DFT (PBE) run on Sr2TiSnO6 (Fm-3m), on the lattice of Ba2TiSnO6 finished: static dielectric constant ε_0 = 130
DFT (PBEsol) run on NiPtAg6Cu8 (Pm), +2.4% biaxial strain in the (010) plane finished: lattice constant a = 4.778 Å, b = 2.658 Å, c lattice constant = 17.75 Å, mass per unit volume = 10.42 g/cm³, average nearest-neighbor distance ⟨d_NN⟩ = 2.578 Å, minimum first-shell coordination distance d_min of Pt = 2.593 Å
r2SCAN meta-GGA run on Ni3RuGe4 (Pm), +3.6% axial strain in the [001] direction finished: near-Fermi-level density of states (DOS, window half-width ≈ 0.2 eV) = 0.257 states/eV per atom
PET-OMat-S (machine-learned potential) run on MnCo3Fe4 (Im-3m) finished: volume = 11 Å³/atom
MACE-MPA-0 (machine-learned potential) run on YScO3 (R-3c) finished: volume = 15 Å³/atom
rev-vdW-DF2 run on Ge4SSe2Te (Pm), (001) biaxial strain, ε = +1% finished: volume = 25 Å³/atom
DFT (PBE) run on Al2CuNi (P-6m2), keeping the AgCuAl2 lattice finished: near-Fermi-level density of states (DOS, window half-width ≈ 0.2 eV) = 0.442 states/eV per atom, Drude plasma energy ħω_p averaged over directions = 5.856 eV, intraband plasma frequency ω_p (E ∥ ab) = 5.399 eV, ħω_p,c = 6.677 eV, ρ_0λ averaged over transport directions = 10.70 10⁻¹⁶ Ω m², ρλ perpendicular to the c-axis = 10.73 10⁻¹⁶ Ω m²
DFT (PBE) run on FeI3O9 (P63) (remark: not the ground state) finished: maximum site-projected spin moment = 3.971 μB [experimental value: ordered moment = 4.08 μB (for Fe, 1.6 K, neutron powder diffraction)]
DFT (PBEsol) run on NiPdSi2 (Pmc21), +2% axial strain in the [001] direction finished: longest Pd bond length in the first coordination shell = 2.836 Å, mean lateral strain ε_lat = -0.746 %
MACE-MPA-0 (machine-learned potential) run on NbBiLi2O6 (R-3) finished: arithmetic mean of the Voigt and Reuss shear moduli = 68.13 GPa, VRH-averaged elastic modulus E = 171.6 GPa, C11 = 208.9 GPa, C12 = 65.17 GPa, C13 = 82.07 GPa, C33 = 192.0 GPa
GFN1-xTB (tight binding) run on GeSi2N4 (R3m), uniaxially strained by +2.4% along [1-100], zero transverse strain (remark: doubtful) finished: hole effective mass (harmonic mean over directions) = 3.010 m0
r2SCAN meta-GGA run on elemental iron (Fm-3m) (remark: doubtful) finished: bulk modulus = 316 GPa [experimental value: Fe (Im-3m): bulk modulus = 170 GPa (293 K)]